Computed values

We ran r2SCAN+D3(BJ)-ATM on InAlS3 (C2/m) and found that its average volume per atom is 23.3 Å³ per atom.

When YTaAl (P4/nmm) is calculated with r²SCAN, the average volume per atom is 22.6 Å³ per atom.

We ran PET-OMat-S (machine-learned potential) on ordered Sr0.5Ca0.5B2C2 (I422) and found that its average volume per atom is 11.4 Å³ per atom.

When ScZr2Bi (Cmcm) is calculated with r²SCAN, the average volume per atom is 24.4 Å³ per atom.

When Sn2PbSi3C4Ge2 (P1) is calculated with PET-OMat-S (machine-learned potential), the average volume per atom is 17.2 Å³ per atom.

We ran PBEsol on VWO4 (I4_1md) and found that its average volume per atom is 10.4 Å³ per atom.

When Sc2InS (R3m) is calculated with r²SCAN, the average volume per atom is 21.0 Å³ per atom.

We ran r²SCAN on Sc5InSb2Te4 (P1) and found that its average volume per atom is 27.0 Å³ per atom.

When Sr4RhAg (C2/c) is calculated with r2SCAN+D3(BJ)-ATM, the average volume per atom is 34.6 Å³ per atom.

When Mo5Se9Te (Cm) is calculated with rev-vdW-DF2, the average volume per atom is 21.0 Å³ per atom.

As measured, In2S3 (R-3c) has a volume of 21.83 Å³/atom (diffraction). When In2S3 (Fddd) is calculated with r²SCAN, the average volume per atom is 23.1 Å³ per atom.

We ran SevenNet-l3i5 (machine-learned potential) on Nb5Mo4Ru (P4/mmm) and found that its average volume per atom is 16.9 Å³ per atom.